{"formula": "rhombohedral Re3SnS4Te4", "sg": "R3m", "xc": "HSE06 hybrid DFT", "density of states within about 0.4 eV of the Fermi level [states/eV per atom]": 0.327}
{"formula": "tetragonal AgSn", "sg": "I4/m", "case": "(110) surface plane, t_film = 7.5 Å", "xc": "HSE06 hybrid DFT", "remark": "doubtful: it includes the strain energy of another functional's geometry", "surface energy [J/m²]": 0.40}
{"formula": "tetragonal La8As5P", "sg": "I-4", "case": "K_{La} defect (9-fold site), site fraction 1/16", "xc": "MS0", "density of states within about 0.4 eV of the Fermi level [states/eV per atom]": 0.752}
{"formula": "monoclinic TaSi2C3", "sg": "Cm", "case": "W_{Ta} defect (site 2 of 2), site fraction 1/6", "xc": "DFT (PBEsol)", "substitution energy [eV]": 0.96}
{"formula": "monoclinic Au3Ag7In2", "sg": "P2/m", "case": "Sn_{In} defect, site fraction 1/4", "xc": "r2SCAN meta-GGA", "lattice constant a [Å]": 3.928, "lattice constant b [Å]": 4.137, "lattice constant c [Å]": 14.71, "mean distance from the doped site to its 8 nearest neighbours [Å]": 2.873, "change in volume per atom [%]": 0.139}
{"formula": "fcc copper", "case": "As_{Cu} defect, site fraction 1/27", "xc": "DFT (PBEsol)", "remark": "doubtful", "density of states within about 0.4 eV of the Fermi level [states/eV per atom]": 0.321}
{"formula": "rhombohedral MgAl2Se4", "sg": "R-3m", "case": "nanosheet, layer number N = 1", "xc": "rVV10", "ionization potential [eV]": 5.08}
{"formula": "L12 Fe3Ge", "xc": "MS-B86bl", "density of states within about 0.4 eV of the Fermi level [states/eV per atom]": 0.602, "spin polarisation near the Fermi level [%]": -7.44, "largest spin moment on one atom [μB]": 2.472, "experiment": "ordered moment = 2.2 μB (for Fe, magnetization and Mossbauer spectroscopy)"}
{"formula": "rhombohedral CdAlSbSe", "sg": "R3m", "case": "(11-20) surface plane, t_film = 15.2 Å", "xc": "DFT (PBEsol)", "electron affinity [eV]": 4.16}
{"formula": "tetragonal ScIr2In", "sg": "P4/mmm", "case": "neutral V_{Ir} defect, supercell of 32 atoms", "xc": "HSE06 hybrid DFT", "density of states within about 0.4 eV of the Fermi level [states/eV per atom]": 0.217}
{"formula": "orthorhombic MnNi5", "sg": "Cmmm", "case": "(010) surface plane, t_film = 5.2 Å", "xc": "PBEsol+DMFT", "largest lasting moment of a d shell in the paramagnet [μB]": 3.244, "largest instantaneous moment of a d shell [μB]": 3.465}
{"formula": "Ba2AuSb", "sg": "Fm-3m", "case": "(110) surface, 14.3 Å film", "xc": "r2SCAN meta-GGA", "ionization potential [eV]": 3.19}
{"formula": "tetragonal gallium sesquiselenide", "sg": "I4_1md", "xc": "PET-MAD-S 1.6 (machine-learned potential)", "volume [Å³ per atom]": 27.9, "experiment": "Ga2Se3 (Cc): volume = 24.56 Å³/atom (diffraction)"}
{"formula": "LaPd4Sn2", "sg": "P42/mnm", "case": "(100) surface, 8.0 Å film", "xc": "HSE06 hybrid DFT", "computed band gap [eV]": 0.00}
{"formula": "orthorhombic V11Cr", "sg": "Cmmm", "case": "(010) surface plane, t_film = 12.5 Å", "xc": "r2SCAN meta-GGA", "surface energy [J/m²]": 2.69}
{"formula": "orthorhombic NaGaPH", "sg": "Cmc2_1", "xc": "r2SCAN meta-GGA", "lattice constant a [Å]": 3.835, "lattice constant b [Å]": 6.639, "lattice constant c [Å]": 10.70, "density [g/cm³]": 3.041, "mean distance to the nearest neighbour [Å]": 2.000, "mean distance from Ga to its nearest neighbour [Å]": 1.638}
{"formula": "rhombohedral KCa2O6I", "sg": "R3", "xc": "r2SCAN meta-GGA", "lattice constant a [Å]": 5.796, "lattice constant c [Å]": 15.39}
{"formula": "hexagonal CaVB4", "sg": "P6/mmm", "case": "Ti_{V} defect, site fraction 1/4", "xc": "optB88-vdW", "remark": "doubtful: it includes the strain energy of another functional's geometry", "substitution energy [eV]": -0.83}
{"formula": "TiGeO4", "sg": "I-4m2", "case": "(100) surface, 9.3 Å film", "xc": "DFT (PBEsol)", "ionization potential [eV]": 6.99}
{"formula": "tetragonal TiVZn4", "sg": "P4/mmm", "xc": "MACE-MPA-0 (machine-learned potential)", "shear modulus (Hill average) [GPa]": 44.67, "Young's modulus (Hill average) [GPa]": 117.0, "elastic constant C11 [GPa]": 158.7, "elastic constant C12 [GPa]": 56.63, "elastic constant C13 [GPa]": 93.78, "elastic constant C33 [GPa]": 116.8}
{"formula": "rhombohedral Ga8P3As5", "sg": "R3m", "case": "neutral V_{As} defect (site 1 of 5), supercell of 48 atoms", "xc": "DFT (PBEsol)", "remark": "doubtful", "net spin moment of the cell [μB]": 0.500, "largest spin moment on one atom [μB]": 0.051}
{"formula": "ZrTiPd2", "sg": "P4/mmm", "case": "(110) surface, 13.0 Å film", "xc": "DFT-LDA", "density of states within about 0.2 eV of the Fermi level [states/eV per atom]": 1.080}
{"formula": "BaBe2N2", "sg": "I4/mcm", "case": "neutral N interstitial, 30-atom cell, from the pure elements", "xc": "SevenNet-0+D3(BJ) (machine-learned potential)", "defect formation energy [eV]": 1.22}
{"formula": "cubic AgCu2", "sg": "Fd-3m", "case": "neutral Cu_{Ag} defect, Cu-rich limit, 48-atom supercell", "xc": "DFT-LDA", "remark": "doubtful: it includes the strain energy of another functional's geometry", "defect formation energy [eV]": 0.79}
{"formula": "fluorite uranous oxide", "case": "Cl_{O} defect, site fraction 1/16", "xc": "v2-sregTM", "remark": "doubtful", "density of states within about 0.4 eV of the Fermi level [states/eV per atom]": 1.284, "spin polarisation near the Fermi level [%]": 92.34}
{"formula": "orthorhombic Y5Pd2Ag", "sg": "Fmmm", "case": "neutral V_{Pd} defect, supercell size: 32 atoms, reference: pure elements", "xc": "optB88-vdW", "remark": "doubtful: it includes the strain energy of another functional's geometry", "defect formation energy [eV]": 2.68}
{"formula": "tetragonal Sc2LiAl2", "sg": "P4/mbm", "xc": "r2SCAN meta-GGA", "density of states within about 0.4 eV of the Fermi level [states/eV per atom]": 0.700}
{"formula": "rhombohedral Sc2Rh4ZnSn", "sg": "R-3m", "xc": "DFT (PBEsol)", "lowest optical phonon at the zone centre (negative if imaginary) [cm⁻¹]": 114.0}
{"formula": "tetragonal Ba5CaMg4", "sg": "P4/mmm", "xc": "MS0", "remark": "doubtful: it includes the strain energy of another functional's geometry", "energy of formation [eV per atom]": -0.04}
{"formula": "tetragonal RuPtNi2", "sg": "P4/mmm", "xc": "DFT (PBEsol)", "remark": "doubtful", "mean Fermi velocity [10⁵ m/s]": 2.948}
{"formula": "tetragonal CuZn2AlS4", "sg": "I-42m", "case": "Ti_{Al} defect, site fraction 1/5", "xc": "r2SCAN+rVV10", "net spin moment of the cell [μB]": 1, "largest spin moment on one atom [μB]": 0.820}
{"formula": "hexagonal Mg3La3AuIn2", "sg": "P-62m", "case": "(10-10) surface plane, t_film = 13.3 Å", "xc": "PET-OMat-S (machine-learned potential)", "surface energy [J/m²]": 0.85}